Calculated properties

Within HSE06, TaGd$_3$O$_4$N$_2$ in Cmc2$_1$ (remark: the magnetic order is undecided) is found to have a net magnetic moment of 0.00 μB per atom.
Hf$_7$GdHO$_{15}$ in P1 was studied in r²SCAN (remark: the magnetic order is undecided), where its largest atomic moment equals 6.82 μB, its magnetisation equals 0.29 T and its lead of parallel spins over the best other order equals 0.0 meV per magnetic atom.
Ta$_2$La$_2$O$_7$Br$_2$ in C2/m was studied in r²SCAN, where its net magnetic moment equals 0.00 μB per atom.
Within r2SCAN+rVV10, Sc$_{11}$Te$_{16}$ in P2/m is found to have a shear modulus of 30 GPa and a Young's modulus of 73 GPa.
Be$_2$BaAs$_2$ in I4/mmm was studied in r²SCAN, where its formation energy equals -0.78 eV per atom.
Within r²SCAN, Co6GeSi in I41/amd is found to have a formation energy of -0.13 eV per atom.
Within r²SCAN, Pt$_4$K in R$\bar{3}$m is found to have a bulk modulus of 146 GPa.
Within DD-r2SCANH with spin-orbit coupling, Na$_2$Sr$_3$O$_8$ in C2/c is found to have a calculated band gap of 6.67 eV.
Sc2OsSi2 in Pbam (no spin) was studied in r²SCAN, where its formation energy equals -0.87 eV per atom.
Within r²SCAN, PdSiTe in P2$_1$3 is found to have a volume of 20.1 Å³ per atom.
Within r2SCAN+rVV10, As4O8 in C2/c is found to have a volume of 14.6 Å³ per atom. Measurements on As4O8 (Pnma) find a volume of 13.63 Å³/atom (diffraction).
Within r²SCAN, Ge$_2$Si in I4/mmm is found to have a density of 4.15 g/cm³, an energy above competing phases of 112 meV/atom, a cohesive energy of 4.03 eV/atom and a states at Fermi level of 0.01 per eV per atom.
Al$_3$CuO$_6$ in R3 was studied in r²SCAN, where its shear modulus equals 147 GPa and its Young's modulus equals 367 GPa.
PtSiS in Pca2$_1$ was studied in r²SCAN, where its formation energy equals -0.83 eV per atom.
FeB3 in P21/m was studied in r²SCAN, where its formation energy equals -0.10 eV per atom.
Within r2SCAN+rVV10, Zr$_6$KTe$_2$ in I4/mmm is found to have a net magnetic moment of 0.00 μB per atom.
Pb$_2$Tl$_2$S$_3$ in R$\bar{3}$m was studied in rev-vdW-DF2, where its net magnetic moment equals 0.00 μB per atom.
Within r2SCAN+U, double perovskite IrNiSr$_2$O$_6$ in P2$_1$/c is found to have a volume of 12.2 Å³ per atom.
Within learned potential, on a structure that it relaxed and DFT didn't, Au$_3$IrZr$_2$ (100) in Amm2 (slab: large) is found to have an adsorption energy of CO by a learned potential, on a structure that it relaxed and DFT didn't of -1.74 eV.
Within r2SCAN+rVV10, Ga$_4$ZnCo$_2$Ge in P2 is found to have a bulk modulus of 118 GPa.
Within r²SCAN, LiF in Pnma is found to have a calculated least direct gap of 8.29 eV. As measured, LiF (Fm-3m) has a band gap of 13.7 eV (single crystal, optical absorption).
Ba$_2$Sb$_7$I (221) in P2$_1$3 was studied in r²SCAN (remark: perhaps lowered by a distortion), where its surface energy equals 0.26 J/m².
Pd$_7$CuS$_8$ in Pm was studied in r²SCAN, where its density equals 6.39 g/cm³, its energy above competing phases equals 18 meV/atom, its cohesive energy equals 3.94 eV/atom and its states at Fermi level equals 0.11 per eV per atom.
Sr4Ca2Hf3O10S2 in P21/c was studied in DD-r2SCANH with spin-orbit coupling, where its excess of the least direct gap over the band gap by DD-r2SCANH equals 0.00 eV.